Simulation summary

## M'-YTaO4
r²SCAN results
formation energy: -3.56 eV atom⁻¹
experiment: formation enthalpy -2067 kJ/mol (M' monoclinic, powder, 298 K, oxide melt solution calorimetry with literature oxide enthalpies)

## MnCrB (No. 140), random solid solution
r²SCAN results
formation energy: -0.24 eV atom⁻¹

## C6H6Cl2KNO3S (No. 14)
r2SCAN+rVV10 results
formation energy: -0.45 eV atom⁻¹

## Mo0.875W0.125O3 (No. 14), random solid solution
r²SCAN results
formation energy: -2.10 eV atom⁻¹

## Mn0.25Y0.75CoGe (No. 62), random solid solution
r²SCAN results
remark: One of its two starts of the spins gave no result, and may have been far lower, so its energies are only upper limits
formation energy: -0.49 eV atom⁻¹

## Mn0.75Hf0.25CoGe (No. 62), random solid solution
r²SCAN results
formation energy: -0.30 eV atom⁻¹

## GaAlO3 (No. 12), random solid solution
r²SCAN results
formation energy: -2.68 eV atom⁻¹

## LaY0.25Pd0.75O3 (Pnma), random alloy
r²SCAN results
formation energy: -2.54 eV atom⁻¹

## NaMnCl5 (No. 15)
r2SCAN+U+rVV10 results
formation energy: -1.25 eV atom⁻¹

## Bi3FeO6 (No. 36)
r2SCAN+U results
formation energy: -1.39 eV atom⁻¹

## Cu2CdSi0.375Ge0.625S4 (No. 31), random solid solution
r²SCAN results
formation energy: -0.56 eV atom⁻¹

## Gd0.375Y0.625VO4 (No. 141), random solid solution
r²SCAN results
formation energy: -3.28 eV atom⁻¹

## α-Np
r²SCAN results
formation energy: 0.00 eV atom⁻¹

## Hf2.25Ti0.75Ni20B6 (No. 225), random solid solution
r²SCAN results
formation energy: -0.44 eV atom⁻¹

## InAlAs (In fraction 0.378) (No. 216), random solid solution
r2SCAN+rVV10 results
formation energy: -0.50 eV atom⁻¹

## (Ca0.25Sr0.75)2N (No. 166), random solid solution
r2SCAN+rVV10 results
formation energy: -0.77 eV atom⁻¹

## Ba6Fe25S27 (No. 115)
r²SCAN results
formation energy: -0.91 eV atom⁻¹

## Ta2.5V2.5Ge3 (No. 140), random solid solution
r²SCAN results
formation energy: -0.38 eV atom⁻¹

## BaSr2Ir (Cmcm)
r2SCAN+rVV10 results
formation energy: -0.15 eV atom⁻¹

## Ti2GaN MAX phase
r²SCAN results
formation energy: -1.33 eV atom⁻¹

## Hf0.75Nb0.25O2 (P21/c), random alloy
r²SCAN results
formation energy: -3.52 eV atom⁻¹

## InMoF6 (No. 12)
r2SCAN+U+rVV10 results
formation energy: -2.74 eV atom⁻¹

## Hf0.75Cr0.25N (No. 225), random solid solution
r²SCAN results
formation energy: -1.57 eV atom⁻¹

## Ta2V0.25Ni0.75O6 (No. 136), random solid solution
r2SCAN+U results
formation energy: -2.85 eV atom⁻¹

## SrSi0.25Ge0.75O3 (No. 15), random solid solution
r²SCAN results
formation energy: -2.70 eV atom⁻¹

## AlGaN (Al fraction 0.75) (No. 186), random solid solution
r²SCAN results
formation energy: -1.38 eV atom⁻¹

## ZrSe1.875S1.125 (No. 11), random solid solution
r2SCAN+rVV10 results
formation energy: -1.31 eV atom⁻¹

## (V0.875Nb0.125)2O5 (No. 15), random solid solution
r²SCAN results
formation energy: -2.48 eV atom⁻¹

## LaMgGeBr (No. 166)
r2SCAN+rVV10 results
formation energy: -1.26 eV atom⁻¹

## zircon ScVO4
r²SCAN results
formation energy: -3.14 eV atom⁻¹

## Pb0.733La0.267Se (Fm-3m), random alloy
r2SCAN+rVV10 results
remark: The cell didn't keep the structure that is given, since its atoms moved up to 0.9 Å from their sites and it was strained by 5%, so its values are those of a distorted form
formation energy: -1.08 eV atom⁻¹

## InGaSe (In fraction 0.75) (No. 194), random solid solution
r2SCAN+rVV10 results
formation energy: -0.65 eV atom⁻¹